Simulation summary

| formula | symmetry | case | lab value | method | calculated minimum direct band gap [eV] |
|---|---|---|---|---|---|
| Na$_{2}$Ti$_{2}$O$_{5}$ | No. 12 | - | - | DFT-PBEsol | 3.207 |
| ordered Ge$_{0.5}$Si$_{2.5}$N$_{4}$ | No. 216 | [111] axis strained by +1.6%, remaining dimensions unchanged | - | GAM | 3.506 |
| rhombohedral KNbO$_{3}$ | No. 160 | (11$\bar{2}$0) plane strained biaxially by -2% | - | DFT-HSE06 | 4.271 |
| K$_{2}$P$_{2}$SO$_{5}$ | No. 44 | - | - | DFT-PBEsol | 4.106 |
| SrPdH6 | R-3m | -2.25% uniaxial strain along [0001] | - | DFT-PBEsol | 2.239 |
| MgGeN$_{2}$ | No. 156 | - | MgGeN2 (Pna21): band gap = 4.28 eV (film, optical transmittance) | DFT-PBEsol | 0.191 |
| MgSnF$_{6}$ | No. 225 | - | - | DFT-HSE06 | 7.499 |
| Zr$_{3}$PbO$_{8}$ | No. 215 | - | - | PBE0 | 4.654 |
| Bi2Sn2O7 | C2/m | at 12 GPa | - | evGW0@PBEsol | 2.830 |
| ordered Sc$_{0.75}$In$_{0.25}$N | No. 139 | pressure: 3 GPa | - | DD-RSH-CAM | 1.909 |
| AlP | No. 136 | (100) plane strained biaxially by +1.5% | unstrained AlP (zincblende, F-43m): smallest direct gap = 3.62 eV (300 K, excitonic gap, photoluminescence) | RS-DDH | 2.353 |
| Sr$_{2}$SnBi$_{2}$ | No. 36 | - | - | TASK | 0.690 |
| Ca$_{3}$NSb | No. 194 | - | - | DFT-PBEsol | 0.854 |
| Ag$_{2}$ZrTeO$_{6}$ | No. 146 | - | - | DFT-PBEsol | 0.660 |
| rhombohedral Ti2SSeTe2 | R3m | - | - | HISS | 1.579 |
| Te | No. 152 | [0001], [1$\bar{1}$00] shear strain component = +1.5% | unstrained Te (P3121): band gap = 0.32 eV (300 K, direct) | mBJ | 0.758 |